compound  symmetry  system  theory  atomic volume [Å³ per atom]  experiment
CaLuMn$_{2}$O$_{6}$  Pmc2$_{1}$, #26  -  PBE+U  11.0  -
Sb3Al4P4As3  R3m  -  MACE-MPA-0 (machine-learned potential)  25.9  -
TaSbV$_{2}$O$_{10}$  P4, #75  +1.6% biaxial strain parallel to (001)  PBEsol  13.1  -
wurtzite zinc selenide  -  -  PBEsol  22.4  volume = 22.39 Å³/atom (diffraction)